Simulation summary

[r²SCAN] YPdPt2 [P4/mmm]: intrinsic resistivity at 300 K = 13 micro-ohm cm
[r²SCAN] C14 CaMg2: intrinsic resistivity at 300 K = 12 micro-ohm cm
[r²SCAN] LaBeSiH [P4/nmm]: intrinsic resistivity at 300 K = 69 micro-ohm cm
[r²SCAN] Heusler ScPd2Sn: intrinsic resistivity at 300 K = 47 micro-ohm cm; vs observed: resistivity 86.38 μΩ cm (polycrystal, 300 K, ac van der Pauw four-probe)